Compound, Symmetry, Method, Volume [Å3/atom], experiment
CrMoO3, R-3, r²SCAN+U, 10.8, -
NaRhGeO₄, P6̄, r2SCAN meta-GGA, 10.1, -
Nd₂CrN₃, Immm, r2SCAN meta-GGA, 14.4, -
B2 SmRh, -, DFT (PBE), 21.4, volume 20.82 Å³/atom (diffraction)